Computed values

- SnInBiTe4, two-dimensional crystal, uniaxial strain of +3% parallel to the shortest primitive vector: HSEsol (remark: doubtful) IP 5.08 eV
- La2InO2 [I4/mmm]: DFT (PBEsol) density of states within about 0.2 eV of the Fermi energy 0.973 states/eV per atom
- InTe [Fm-3m, No. 225], at 1.5 GPa: HSE06 hybrid DFT V/N 29.0 Å^3/atom [experiment: InTe (Fm-3m) at ambient pressure: volume 29.22 Å³/atom (diffraction)]
- Pd7Sn [Fm-3m, No. 225]: DFT (PBEsol) calculated band-gap energy 0.00 eV